First-principles data

formula	space group	case	method	volume [A^3/atom]	measured
Cu₂MnGaSe₄	I-4	-0.8% biaxial strain in the (001) plane	PET-OMat-S (machine-learned potential)	22.3	-
CuInS₂ (copper indium disulfide)	P6₃/mmc	-	GGA-PBE	23.5	CuInS2 (I-42d): volume = 21.22 Å³/atom (diffraction)